First-principles data

trigonal Zn3Se2Te [P3m1] / r2SCAN+D3(BJ) / calculated lowest direct bandgap: 1.048 eV
monoclinic scandium niobate [C2/m] / GW (G0W0 from PBEsol) / calculated lowest direct bandgap: 5.535 eV; vs expt.: ScNbO4 (monoclinic wolframite-type, P2/c): band gap 4.8 eV (powder, UV-vis diffuse reflectance)